When Sc3Zn2CdGa3O12 (space group Cm) is calculated with HSE06 hybrid DFT, the calculated energy gap is 3.94 eV. We ran DFT-LDA on hexagonal CdS (space group P6_3mc) (with the lattice vectors of CdSe) and found that its elastic stiffness constant C33 is 72.11 GPa, its elastic stiffness constant C44 is 18.07 GPa, its Poisson's ratio (Hill) is 0.260, its polycrystalline longitudinal sound velocity is 3.817 km s⁻¹, its shear sound speed (polycrystalline) is 2.173 km s⁻¹ and its θD from the mean sound velocity is 238.1 K. In the lab, unstrained CdS (P63mc) shows a longitudinal speed of sound of 4.25 km/s (single crystal, low temperature, resonant Brillouin scattering). In the lab, unstrained CdS (hexagonal, P63mc) shows a C44 of 14.7 GPa (single crystal, 293 K, ultrasonic) and a Poisson's ratio of 0.38 (polycrystal, 293 K). In the lab, unstrained CdS (hexagonal, class 6mm, P63mc) shows a C33 of 93.8 GPa. In the lab, unstrained CdS (wurtzite, P63mc) shows a transverse speed of sound of 1.84 km/s and a Debye temperature of 219.32 K (from elastic constants). We ran GGA-PBEsol on a nanosheet of W2Mo2S7Se and found that its CBM effective mass is 0.41 mₑ. We ran MACE-MPA-0 (machine-learned potential) on hexagonal AlB2 (space group P6/mmm) and found that its E_f is -0.07 eV/atom. In experiments on it, the formation enthalpy is -67 kJ/mol (hexagonal). We ran r2SCAN+rVV10 on monoclinic Li6Hf2S7 (space group C2/c) (remark: doubtful: it includes the strain energy of another functional's geometry) and found that its E_f is -1.69 eV/atom. When Ta2VMoP4 (space group Pm) (+1% uniaxial strain along [010]) is calculated with GGA-PBE, the volume per atom is 15.3 Å3/atom. When monoclinic Sn4S5Se2Te (space group Cm) ((001) plane strained biaxially by +0.75%) is calculated with DFT-LDA, the DOS near EF (about ±0.4 eV) is 0.154 states/eV per atom, the strain energy is 0.658 meV per atom and the average of the two in-plane principal stresses (tension taken as positive) is 0.653 GPa. We ran DFT-LDA on tetragonal Pb2RuNbO6 (space group P4/mmm) and found that its net spin moment is 0.08 μ_B/atom. When Fe2Co3Pt3 (space group Fmmm) is calculated with MACE-MPA-0 (machine-learned potential), the E_f is -0.13 eV/atom. When trigonal SnSi3Ge4 (space group P3m1) ((11-20) plane strained biaxially by +1%) is calculated with GFN1-xTB (tight binding), the DOS near EF (about ±0.2 eV) is 0.058 states/eV per atom, the strain energy is 1.853 meV per atom and the average of the two in-plane principal stresses (tension taken as positive) is 1.219 GPa. We ran GGA-PBEsol on CdMnTe2 (space group Cm) (-0.75% biaxial strain in the (001) plane) and found that its unit-cell edge length a is 7.642 Å, its b-axis length is 4.479 Å, its lattice parameter c is 7.782 Å, its density is 5.575 g/cm^3, its mean nearest-neighbour distance is 2.697 Å and its shortest Cd–X distance (X in the first shell) is 2.784 Å. We ran PET-MAD-S 1.6+D3(BJ) (machine-learned potential) on CdZnSeTe (space group Pm) and found that its volume per atom is 28.0 Å3/atom. We ran r2SCAN+rVV10 on rhombohedral Sb3AsSe3 (space group R3m) and found that its volume per atom is 31.3 Å3/atom. When rhombohedral YAl3O6 (space group R-3) is calculated with GGA-PBEsol, the density is 4.034 g/cm^3, the mean nearest-neighbour distance is 1.899 Å, the unit-cell edge length a is 4.878 Å, the lattice parameter c is 15.94 Å and the mean bond length between the Y site and its 6 nearest neighbours is 2.273 Å. We ran GGA-PBE on orthorhombic La3TaO7 (space group Cmmm) ((001) plane strained biaxially by +1%) (remark: doubtful) and found that its CBM effective mass is 0.86 mₑ. We ran r2SCAN+SOC on CsCl-type PdBe (remark: doubtful: it includes the strain energy of another functional's geometry) and found that its E_f is -0.58 eV/atom. When rhombohedral CsNaPb2F6 (space group R3) is calculated with GGA-PBEsol, the E_f is -2.44 eV/atom. We ran GGA-PBE on hexagonal Mn2PAs (space group P-6m2) and found that its density is 6.221 g/cm^3, its mean nearest-neighbour distance is 2.409 Å, its unit-cell edge length a is 3.461 Å, its lattice parameter c is 5.554 Å and its mean bond length between the Mn site and its 8 nearest neighbours is 2.520 Å. When monoclinic NaLi3H8N4 (space group C2) (pressurized to 3 GPa) is calculated with PET-MAD-S 1.6+D3(BJ) (machine-learned potential) (remark: doubtful: it relaxed to a cell whose proportions differ from the given one's by over 8%), the softest optical mode frequency at q = 0 (negative if unstable) is 123.3 1/cm. When hexagonal Y3Co9Ni4B2 (space group P6/mmm) is calculated with GGA-PBE, the unit-cell edge length a is 4.928 Å and the lattice parameter c is 10.91 Å. We ran SevenNet-0 (machine-learned potential) on orthorhombic FeNi2 (space group Cmmm) and found that its volume per atom is 11.1 Å3/atom. When monoclinic Li2VO2 (space group C2/m) is calculated with GGA-PBEsol (remark: doubtful), the maximum atom-resolved spin moment is 2.271 Bohr magnetons. We ran GGA-PBE on orthorhombic K2CuSb (space group Cmcm) and found that its volume per atom is 33.3 Å3/atom. We ran DFT-LDA on cubic TiS2 (space group Fd-3m) and found that its volume per atom is 17.9 Å3/atom. When TiS2 (C2/m) is measured, the volume is 39.12 Å³/atom (diffraction). We ran r2SCAN meta-GGA on hexagonal Pt4GeSi (space group P-6m2) and found that its volume per atom is 15.3 Å3/atom. When tetragonal NbO2 (space group I4_1/amd) is calculated with GGA-PBE (remark: doubtful: it includes the strain energy of another functional's geometry), the E_f is -2.48 eV/atom. As measured, NbO2 (I41/a) has a formation enthalpy of -2.751 eV/atom (298 K). We ran SevenNet-l3i5 (machine-learned potential) on ZnIn2S4 (space group I-4) (remark: without LO-TO splitting) and found that its ω_max(Γ) is 309 1/cm. We ran PET-OMAD-S (machine-learned potential) on hexagonal TaInS2 (space group P-6m2) (uniaxial [1-100] strain of +1.5%) and found that its strain energy is 1.657 meV per atom and its uniaxial stress (+ tensile, − compressive) is 1.713 GPa. When a sheet of NbSe2 (on the lattice of MoSe2) is calculated with GGA-PBE, the work function φ is 5.37 eV. When trigonal Zn2PCl (space group P3m1) ((0001) plane strained biaxially by -0.75%) is calculated with PBE+D3(BJ), the volume per atom is 21.8 Å3/atom. When SiPb (space group Fm-3m) is calculated with GGA-PBEsol, the volume per atom is 24.2 Å3/atom. We ran GGA-PBE on ZrTaSi2 (space group Pmmm) and found that its DOS near EF (about ±0.2 eV) is 0.528 states/eV per atom.